Simulation summary

Task: estimate the GGA-PBEsol result for CaGaNO [No. 29] (remark: doubtful).
Answer: hole effective mass mh* harmonically averaged over directions 1.329 m_e

Q: What does GFN1-xTB (tight binding) give for TaW3S4Se4 [Imm2] (-2.4% biaxial strain in the (010) plane)?
A: The electronic density of states near the Fermi level (within about 0.4 eV) is 0.456 states/eV per atom.

Q: What does GGA-PBEsol give for TiMnAs [P-62m] (spins 120° order)?
A: The highest spin magnetic moment among all atomic sites is 1.292 μ_B.

Task: estimate the LMBJ result for Mg2ZnHgSSe3 [No. 6] (under 4 GPa pressure).
Answer: calculated band-gap energy 2.08 eV

Task: estimate the r²SCAN+rVV10 result for Sc2Mn4SiGeC2 [No. 38].
Answer: net spin moment 0.69 μ_B/atom

Task: estimate the WC result for Sr2V2O7 [No. 63].
Answer: calculated band-gap energy 1.22 eV
Measurements on Sr2V2O7 (P-1) find a band gap of 2.97 eV (powder, UV-visible absorption edge).

Q: What does MACE-MPA-0 (machine-learned potential) give for Hf3Co2Pd2Si5 [No. 25]?
A: The lowest zone-center optical phonon frequency (negative if imaginary) is 67.79 1/cm.

Task: estimate the r²SCAN+D3(BJ) result for VSSe [Cm].
Answer: highest spin magnetic moment among all atomic sites 1.067 μ_B

Task: estimate the mTASK result for C26H26S2 [No. 2] (under 2 GPa pressure).
Answer: calculated band-gap energy 2.90 eV

Q: What does evGW0@r²SCAN give for a freestanding sheet of ordered WS1.5Te0.5?
A: The calculated band-gap energy is 2.59 eV.

Task: estimate the HISS result for TaAs [No. 109] (under uniaxial strain of +2% in the [100] direction, other dimensions fixed).
Answer: calculated band-gap energy 0.00 eV

Task: estimate the WC result for Fe2PtNiN [No. 123] (under 10 GPa pressure).
Answer: electronic density of states near the Fermi level (within about 0.2 eV) 0.769 states/eV per atom, spin polarization near EF -68.39 % and highest spin magnetic moment among all atomic sites 2.592 μ_B

Q: What does PBE0-1/3 give for K2ScTlCl6 [No. 146] (20% unlike-species pairs, R3 ordering) (remark: doubtful: it includes the strain energy of another functional's geometry)?
A: The total energy minus that of the R3 configuration in which 100% of pairs are unlike is -1.929 meV/atom.

Task: estimate the HSE12s result for Cd6Au [No. 148] (in the unit cell of Cd6Cu).
Answer: calculated band-gap energy 0.00 eV

Q: What does SCAN+rVV10 give for RhLi7 [No. 225] (applied [001]–[110] shear of +3.38%)?
A: The electronic density of states near the Fermi level (within about 0.2 eV) is 0.376 states/eV per atom, the strain energy is 2.014 meV/atom and the shear stress τ is 0.539 GPa.

Task: estimate the GGA-PBEsol result for Pt2NiAgCo8 [No. 10].
Answer: ΔHf 0.08 eV/atom

Q: What does r²SCAN+D3(BJ) give for HfTa2S2Se4 [No. 156]?
A: The mean atomic volume is 22.7 Å^3/atom.

Q: What does GGA-PBEsol give for SnCN2 [R-3m]?
A: The ΔHf is 0.19 eV/atom.

Q: What does PET-MAD-S 1.6 (machine-learned potential) give for Ta4TiPt3 [No. 65] (remark: doubtful: it relaxed to a cell whose proportions differ from the given one's by over 8%)?
A: The mean atomic volume is 16.5 Å^3/atom.

Task: estimate the MACE-MPA-0 (machine-learned potential) result for Pt2NiAgAl8 [No. 10] (remark: without LO-TO splitting).
Answer: highest-frequency Γ mode without LO–TO splitting 349 1/cm

Task: estimate the SevenNet-l3i5+D3(BJ) (machine-learned potential) result for AgAlZr2O6 [No. 25].
Answer: ΔHf -2.51 eV/atom

Q: What does r²SCAN+D3(BJ) give for CH3F2NOS [No. 2] (under 0.5 GPa pressure)?
A: The cell parameter a is 4.999 Å, the cell parameter along the b axis is 6.125 Å, the cell length c is 6.818 Å, the density is 2.003 g/cm^3, the nearest-neighbor distance averaged over all atoms is 1.310 Å and the d_min(O–first shell) is 1.415 Å.
When CH3F2NOS (P-1) is measured, a = 5.22, b = 6.383, c = 7.041 Å (single crystal, 140 K, single-crystal X-ray diffraction, on the paper's own axes).

Q: What does r²SCAN give for MgTa2S4 [No. 44] (under 4 GPa pressure)?
A: The Voigt–Reuss–Hill shear modulus is 33.11 GPa, the E_Hill is 90.79 GPa, the Hill-averaged Poisson ratio is 0.371, the polycrystalline longitudinal sound velocity is 4.832 km/s and the polycrystalline shear wave velocity is 2.188 km/s.

Q: What does rev-vdW-DF2 give for ordered SnS0.5Se1.5 [No. 156] (in the unit cell of Mo2SSe3)?
A: The electronic density of states near the Fermi level (within about 0.2 eV) is 0.550 states/eV per atom.

Q: What does r²SCAN+rVV10 give for Ag2TiBr6 [R-3] (remark: doubtful)?
A: The hole effective mass mh* harmonically averaged over directions is 1.876 m_e.

Q: What does SOGGA give for MnFe2MgN [No. 123] (remark: without LO-TO splitting)?
A: The highest-frequency Γ mode without LO–TO splitting is 598 1/cm.

Q: What does optB86b-vdW give for C2Cl2FNS [No. 19]?
A: The calculated minimum vertical band gap is 3.824 eV.

Task: estimate the MACE-MPA-0 (machine-learned potential) result for ordered Au3In0.5Al0.5 [No. 123].
Answer: Voigt–Reuss–Hill shear modulus 6.48 GPa, E_Hill 19.09 GPa, elastic tensor component C11 121.7 GPa, elastic tensor component C12 112.1 GPa, elastic tensor component C13 105.8 GPa and elastic tensor component C33 129.4 GPa

Task: estimate the AM05 result for LaHgPb [No. 186].
Answer: mean atomic volume 28.0 Å^3/atom

Task: estimate the Tersoff (force field) result for α-BeO (uniaxial strain ε = -3.6% along [1-100]).
Answer: mean atomic volume 7.2 Å^3/atom
In the lab, unstrained BeO (P63mc) shows a volume of 6.90 Å³/atom (diffraction).

Task: estimate the GGA-PBEsol result for Al4As3Sb [I-42m].
Answer: bulk modulus B 66 GPa

Task: estimate the OFR2 result for MgMnRu4Ga2 [P4/mmm] (P4/mmm order with 67% unlike pairs) (remark: doubtful: it includes the strain energy of another functional's geometry).
Answer: total energy minus that of the P4/mmm configuration in which 100% of pairs are unlike 11.05 meV/atom